Computed values

A (11-20) film of SrPbCl4 (about 8 Å thick ({110} on the underlying cubic axes)) was studied in DFT (LDA), where its ionization energy equals 6.31 eV.
The (100) surface of Ge2Si [Pmn21] (8.0 Å film, hydrogen-capped) was studied in PW91, where its ionization energy equals 4.61 eV.
Within DFT-PBEsol, a (1 0 0) slab of hafnium zirconate [Pmmn] (3.6 Å thick film) is found to have an ionization energy of 6.14 eV.
An isolated sheet of cobalt dichloride [P-3m1] (1 layer thick) was studied in TPSS, where its ionization energy equals 6.58 eV.
A (11-20) slab of Li2O6SbTa [R-3] (7.8 Å thick film) was studied in PW91, where its ionization energy equals 7.12 eV.
Within DFT-PBEsol, a (1 0 0) slab of titanium(IV) oxide-B (5.8 Å thick film) (remark: doubtful: a label or description may not fit the structure that was computed) is found to have an ionization energy of 6.09 eV. Experiment gives TiO2 (phase not stated) an ionisation energy of 7.3 eV.
Within PBE+D3(BJ), a (0 1 0) slab of O8PbSn3 [Cmmm] (10.3 Å thick film) is found to have an ionization energy of 7.17 eV.
A (0 1 0) slab of MgO4Zn3 [Cm] (6.5 Å thick film) was studied in PBE+D3, where its ionization energy equals 5.89 eV.
An isolated sheet of HfI2N2Zr [R3m] (number of layers: 3) was studied in HSEsol (remark: doubtful), where its ionization energy equals 5.44 eV.
A (0 1 0) slab of AlAs3Ga2 [Imm2] (6.0 Å thick film) was studied in MS2, where its ionization energy equals 5.47 eV.
Within DFT (LDA), the (001) surface of moganite (SiO2) [C2/c] (13.7 Å film) is found to have an ionization energy of 7.08 eV. As measured, SiO2 (amorphous) has an ionisation energy of 9.4 eV.
A (10-10) slab of lutetium(III) fluoride [P-3m1] (13.2 Å thick film) was studied in HSE06@PBE, where its ionization energy equals 11.45 eV.
A (1 0 0) slab of NaPZn [P4/nmm] (8.0 Å thick film) was studied in DFT-PBEsol, where its ionization energy equals 3.63 eV.
Within hybrid DFT (HSE06), a (1 1 0) slab of zinc-blende gallium(III) antimonide (11.0 Å thick film) is found to have an ionization energy of 4.89 eV. In the lab, it shows an ionisation energy of 4.91 eV ((110) face).
An isolated sheet of lead(IV) fluoride [I4/mmm] (1 layer thick) was studied in DFT (LDA), where its ionization energy equals 10.63 eV.
A (001) surface slab of zinc tungsten oxide (~7 Å thick, outermost O replaced by Se) was studied in DFT-PBE, where its ionization energy equals 4.74 eV.